Simulation summary

Cu2O in Pn-3m | HSE03 | calculated smallest valence-to-conduction band gap at the same k-point: 1.824 eV; vs lab value: band gap 2.17 eV (cubic, 298 K)
WReSe3Te in P3m1, at 6 GPa | LDA | density of states within about 0.2 eV of the Fermi energy: 0.571 states/eV per atom
intermetallic Ni<sub>5</sub>Mg<sub>4</sub>Ga in P4/m, tetragonal | PET-OMat-S (machine-learned potential) | G<sub>H</sub>: 28.15 GPa | polycrystalline Young's modulus (Hill): 76.95 GPa | single-crystal elastic constant C11: 148.9 GPa | single-crystal elastic constant C12: 46.96 GPa | single-crystal elastic constant C13: 90.91 GPa | single-crystal elastic constant C33: 113.3 GPa
Ga<sub>2</sub>NP in Cm, monoclinic, +1% uniaxial strain along [001] | PBEsol | calculated band gap: 0.00 eV
BiNa<sub>3</sub>SbCl<sub>9</sub> in P3m1, trigonal | PBEsol | calculated smallest valence-to-conduction band gap at the same k-point: 2.679 eV
cadmium zinc telluride Cd<sub>2</sub>ZnTe<sub>3</sub> in P3m1, trigonal, -1.2% biaxial strain in the (0001) plane | bond-order (force field) | mean atomic volume: 31.3 Å³ per atom
intermetallic Co<sub>3</sub>Pd<sub>3</sub>In<sub>2</sub>Bi<sub>2</sub> in Pmm2, orthorhombic, +1% biaxial strain in the (010) plane | PBEsol | a-axis lattice constant: 4.432 angstrom | lattice parameter b: 5.271 angstrom | cell parameter along the c axis: 7.684 angstrom | ρ<sub>calc</sub>: 10.58 g/cm^3 | average distance from each atom to its closest neighbor: 2.533 angstrom | shortest Co nearest-neighbour distance: 2.427 angstrom
rock-salt AgCl in Fm-3m, started as rocksalt | PBE | calculated band gap: 0.91 eV; vs lab value: band gap 3.0 eV
Zn<sub>3</sub>Cs<sub>2</sub>N<sub>2</sub>Se in P6/mmm, hexagonal | HSE06@PBE | calculated smallest valence-to-conduction band gap at the same k-point: 0.988 eV
scandium indium oxide Sc<sub>3</sub>InO<sub>6</sub> in R3, rhombohedral | r2SCAN (remark: doubtful: it includes the strain energy of another functional's geometry) | enthalpy of formation: -3.32 eV per atom
thortveitite-type indium pyrosilicate, +3% biaxial strain in the (100) plane | PET-OMat-S (machine-learned potential) | mean atomic volume: 12.8 Å³ per atom; vs lab value: unstrained In2Si2O7 (C2/m): volume 11.89 Å³/atom (300 K, diffraction)
rock-salt indium mononitride in Fm-3m, cubic | PBEsol | longitudinal wave velocity of the polycrystalline aggregate: 6.137 km s⁻¹ | transverse acoustic velocity v<sub>T</sub> in polycrystalline form: 3.514 km s⁻¹ | Debye temperature from elastic wave velocities: 501.6 K; vs lab value: InN (wurtzite, P63mc): Debye temperature 660 K (calorimetric, calorimetry)
intermetallic VW in Cmmm, orthorhombic, -2% biaxial strain in the (001) plane | MACE-MPA-0 (machine-learned potential) | mean atomic volume: 14.6 Å³ per atom
CdI2-type hafnium(IV) sulfide, -3% biaxial strain in the (0001) plane, other dimensions held | PET-MAD-S 1.6+D3(BJ) (machine-learned potential) | strain-induced change in total energy: 23.03 meV/atom | ⟨σ<sub>∥</sub>⟩ (tension positive): -5.822 GPa
yttrium scandium nitride YSc<sub>2</sub>N<sub>3</sub> in P-3m1, trigonal | PBEsol | enthalpy of formation: -1.95 eV per atom
cubic lanthanum aluminum oxide, +3.38% shear strain between [001] and [110] | PBE (remark: doubtful) | orientationally averaged effective hole mass (harmonic average): 0.956 mₑ
ZrO2 in P42/nmc, -1.5% biaxial strain in the (001) plane, other dimensions held | PBEsol | softest optical mode frequency at q = 0 (negative if unstable): 147.8 cm^-1 | one-third of the trace of the high-frequency dielectric tensor: 5.598 | orientationally averaged refractive index in the long-wavelength limit: 2.366 | n<sub>e</sub> − n<sub>o</sub>: -0.089; vs lab value: ZrO2 (tetragonal, P42/nmc): refractive index 2.05 (film, visible region, approximate); unstrained ZrO2 (baddeleyite, P21/c): size of the birefringence 0.07 (single crystal, at 589 nm); unstrained ZrO2 (tetragonal, P42/nmc): electronic permittivity 4.9 (average over directions)
ordered GaAs<sub>0.25</sub>Sb<sub>0.75</sub> in Amm2, orthorhombic | PBE | maximum distance from As to its first-shell neighbors: 2.586 angstrom
PbZrO3 in Amm2, -1.6% biaxial strain in the (001) plane | HSE06@PBE | calculated smallest valence-to-conduction band gap at the same k-point: 3.980 eV
ordered Hf<sub>0.75</sub>Zr<sub>0.25</sub>O<sub>2</sub> in Amm2, orthorhombic, -0.8% uniaxial strain along [010] | PET-OMAD-S (machine-learned potential) | mean atomic volume: 10.9 Å³ per atom
tantalum tungsten nitride Ta<sub>2</sub>W<sub>3</sub>N<sub>5</sub> in Cm, monoclinic | r2SCAN | mean atomic volume: 10.5 Å³ per atom
ordered Mg<sub>0.4</sub>Zn<sub>0.6</sub>O in Imm2, orthorhombic | MACE-MPA-0+D3(BJ) (machine-learned potential) | softest optical mode frequency at q = 0 (negative if unstable): 80.62 cm^-1
ordered Ga<sub>0.5</sub>Al<sub>0.5</sub>PN<sub>2</sub> in Pmm2, orthorhombic, on the lattice of GaAlB2N4 | PBE+D3(BJ) | average distance from each atom to its closest neighbor: 1.645 angstrom | avg. NN distance at the P site (3 neighbors): 1.703 angstrom
cadmium tin oxide CdSnO<sub>2</sub> in P4/nmm, tetragonal | PBE | mean atomic volume: 21.0 Å³ per atom